| compound | space group | system | observed | method | remark | result |
|---|---|---|---|---|---|---|
| MgHfPtPd | F-43m | (110) surface, 6.8 Å film | - | HISS | - | work function Φ 4.15 eV |
| Pd4CuSn | C2/m | (010) surface, 8.6 Å film | - | DFT (r2SCAN) | - | specific surface energy 1.52 J/m^2 |
| InSeO3F | P-1 | - | - | DFT-PBEsol | - | atomic volume 14.1 Å^3/atom |
| LaHf<sub>2</sub>Ir<sub>2</sub> | I4/mmm, tetragonal | (100) face, 4.5-Å-thick slab | - | vdW-DF | doubtful: it includes the strain energy of another functional's geometry | specific surface energy 1.68 J/m^2 |
| KLaTi<sub>2</sub>O<sub>6</sub> | Imm2, orthorhombic | Ba<sub>La</sub> defect, 1-in-4 replacement | - | hybrid DFT (HSE06) | doubtful: the k-mesh, or the interpolation on it, may be too coarse | net μ<sub>spin</sub> per cell 1 μ_B; largest single-site spin moment (m<sub>max</sub>) 0.062 μ_B |
| BeCdO<sub>2</sub> | I-42d, tetragonal | (110) face, 9.8-Å-thick slab | - | HSE03 | - | EA 3.68 eV |
| ZrTiZn<sub>4</sub> | F-43m, cubic | In<sub>Zn</sub> defect, 1-in-16 replacement | - | DFT (r2SCAN) | - | ΔE<sub>sub</sub> 0.43 eV |
| GdNbO4 | C2/c | - | optical gap 4.93 eV (from a fit that allows for excitons, at an unstated temperature, by diffuse reflectance, on a powder) | DFT (r2SCAN) | - | calculated largest eigenvalue gap in the neighborhood of the Fermi level 3.954 eV; calculated ε(lowest unoccupied) − ε(highest occupied) 3.954 eV |
| Hf<sub>2</sub>TiTaN | P4/mmm, tetragonal | Nb<sub>Hf</sub> defect, 1-in-12 replacement | - | DFT (r2SCAN) | - | D(E) averaged from about 0.4 eV below to about 0.4 eV above E<sub>F</sub> 0.647 states/eV per atom |
| MgTl<sub>2</sub>SnS<sub>4</sub> | I-42m, tetragonal | Bi<sub>Sn</sub> defect, 1-in-4 replacement | - | r2SCAN+rVV10 | - | net μ<sub>spin</sub> per cell 1 μ_B; largest single-site spin moment (m<sub>max</sub>) 0.175 μ_B |
| CuAgZn<sub>4</sub>Al<sub>2</sub>Se<sub>8</sub> | Cm, monoclinic | - | - | PET-OMat-S+D3(BJ) (machine-learned potential) | - | Voigt–Reuss–Hill shear modulus 21.69 GPa; Young's modulus E in the Hill approximation 58.18 GPa; maximum zone-centre phonon frequency ω<sub>max</sub> of the modelled cell 386.9 cm-1; formation energy referenced to the Pm phases of AgZn<sub>2</sub>AlSe<sub>4</sub> and CuZn<sub>2</sub>AlSe<sub>4</sub> 3.092 meV/atom; ν<sub>H</sub> 0.341; polycrystalline P-wave velocity 4.208 km s⁻¹ |
| RuAgF<sub>6</sub> | R-3, rhombohedral | V<sub>Ru</sub><sup>0</sup> defect, relative to the pure elements, supercell of 32 atoms | - | DFT-PBEsol | - | defect formation energy 8.54 eV |
| MgNd<sub>2</sub>Ni<sub>2</sub> | P4/mbm, tetragonal | - | - | DFT-PBEsol | - | atomic volume 20.2 Å^3/atom |
| ScRhPtSn | I-4m2, tetragonal | - | - | DFT-PBEsol | - | D(E) averaged from about 0.2 eV below to about 0.2 eV above E<sub>F</sub> 0.370 states/eV per atom; average band velocity magnitude at E<sub>F</sub> 3.036 10⁵ m/s; Voigt–Reuss–Hill shear modulus 62.71 GPa; Young's modulus E in the Hill approximation 167.7 GPa; single-crystal elastic constant C11 219.5 GPa; single-crystal elastic constant C12 136.0 GPa |
| VFe2C | Pna21 | - | - | DFT (r2SCAN) | doubtful | average distance between Fe and its 2 nearest neighbours 2.039 Å |
| Ti5AlPb2 | I4/mcm | - | - | PET-MAD-S 1.6 (machine-learned potential) | - | Voigt–Reuss–Hill shear modulus 49.89 GPa; Young's modulus E in the Hill approximation 127.8 GPa; single-crystal elastic constant C11 179.9 GPa; single-crystal elastic constant C12 74.18 GPa; single-crystal elastic constant C13 53.31 GPa; single-crystal elastic constant C33 156.9 GPa |
| In4Ga3AlSb8 | Pm | neutral Sb vacancy (site 2 of 8), 32-atom cell, from the pure elements | - | DFT (r2SCAN) | - | defect formation energy 2.52 eV |
| double perovskite MgLa<sub>2</sub>GeO<sub>6</sub> | - | Pb<sub>La</sub> defect, 1-in-6 replacement | - | MS0 | - | net μ<sub>spin</sub> per cell 1 μ_B; largest single-site spin moment (m<sub>max</sub>) 0.202 μ_B |
| Fe<sub>6</sub>Co<sub>3</sub>PtNi<sub>2</sub> | P4/mmm, tetragonal | Zn<sub>Fe</sub> defect (site 2 of 3), dopant: Zn, 16.7% | - | DFT (LDA) | - | D(E) averaged from about 0.4 eV below to about 0.4 eV above E<sub>F</sub> 1.103 states/eV per atom; spin polarisation of the electronic states near the Fermi level -63.03 %; net μ<sub>spin</sub> per cell 19.68 μ_B; largest single-site spin moment (m<sub>max</sub>) 2.736 μ_B |
| Mg3YSc3 | P63/m | (0001) surface, 13.1 Å film | - | r2SCAN+D3(BJ)-ATM | - | D(E) averaged from about 0.2 eV below to about 0.2 eV above E<sub>F</sub> 1.572 states/eV per atom |
| Ag<sub>2</sub>SbF<sub>8</sub> | C2/m, monoclinic | (001) face, 8.8-Å-thick slab | - | DFT-PBEsol | - | EA 7.10 eV |
| TiSn<sub>4</sub>S<sub>2</sub>Se<sub>8</sub> | P3m1, trigonal | - | - | r2SCAN+D3(BJ) | - | lattice parameter along the a axis 3.744 Å; unit-cell parameter c 30.68 Å |
| InAlTe<sub>3</sub> | P2<sub>1</sub>/c, monoclinic | - | - | r2SCAN+D4 | - | formation enthalpy -0.45 eV per atom |
| MgZnAl<sub>4</sub>O<sub>8</sub> | R3m, rhombohedral | F<sub>O</sub> defect (next to 2 Al, 1 Mg and 1 Zn), 1-in-16 replacement | - | DFT-PBEsol | - | ΔE<sub>sub</sub> 2.11 eV |
| LiZrMn<sub>2</sub>Se<sub>6</sub> | P-3m1, trigonal | Zr<sub>Se</sub><sup>0</sup> defect (next to 3 Li and 3 Mn), supercell size: 30 atoms | - | rVV10 | - | D(E) averaged from about 0.4 eV below to about 0.4 eV above E<sub>F</sub> 0.518 states/eV per atom; spin polarisation of the electronic states near the Fermi level 12.69 %; net μ<sub>spin</sub> per cell 20.31 μ_B; largest single-site spin moment (m<sub>max</sub>) 3.548 μ_B |
| Sr<sub>2</sub>Cu<sub>2</sub>ZnO<sub>2</sub>Se<sub>2</sub> | I4/mmm, tetragonal | (100) face, 8.1-Å-thick slab | - | DFT (LDA) | - | EA 3.43 eV |
| W3CoB3 | Cmcm | neutral B vacancy (9-fold site), 42-atom cell | - | DFT-PBEsol | - | D(E) averaged from about 0.4 eV below to about 0.4 eV above E<sub>F</sub> 0.453 states/eV per atom |
| α-KTe | - | Rb atom occupying a K lattice site (site 1 of 2), 1 in 18 | - | r2SCAN+rVV10 | doubtful: it includes the strain energy of another functional's geometry | ΔE<sub>sub</sub> 0.02 eV |
| GaAl<sub>5</sub>As<sub>2</sub>Sb<sub>4</sub> | P3m1, trigonal | V<sub>As</sub><sup>0</sup> defect (site 2 of 2), relative to the pure elements, supercell of 48 atoms | - | DFT (r2SCAN) | - | defect formation energy 4.28 eV |
| TaB2 | I41/amd | - | - | hybrid DFT (HSE06) | - | D(E) averaged from about 0.2 eV below to about 0.2 eV above E<sub>F</sub> 0.273 states/eV per atom |
| MgIn<sub>8</sub> | I4/mmm, tetragonal | (001) face, 9.8-Å-thick slab | - | DFT-PBEsol | doubtful | D(E) averaged from about 0.2 eV below to about 0.2 eV above E<sub>F</sub> 0.388 states/eV per atom |
| Cd<sub>2</sub>OTe | I-42d, tetragonal | (110) face, 8.2-Å-thick slab | - | hybrid DFT (HSE06) | - | EA 4.28 eV |